Calculated properties

crystal; space group; system; theory; remark; result; experiment
MnPd2PtO6; Cmmm; -0.75% biaxial strain in the (001) plane; TASK; -; magnetic moment 0.48 μ_B/atom; -
hexagonal CaAuSb (calcium gold antimonide); P6_3mc, #186; uniaxial [1-100] strain of +2.4%; GAM; doubtful: this method may have relaxed the cell to another structure than the given one; average volume per atom 27.5 A^3/atom; unstrained CaAuSb (P63/mmc): volume = 23.85 Å³/atom (diffraction)
orthorhombic In6SSb2Se3; Amm2, #38; -; r2SCAN meta-GGA; -; average volume per atom 25.8 A^3/atom; -
trigonal C4Mo2NbSi; P3m1, #156; -; HSE06 hybrid DFT; -; calculated electronic band gap 0.00 eV; -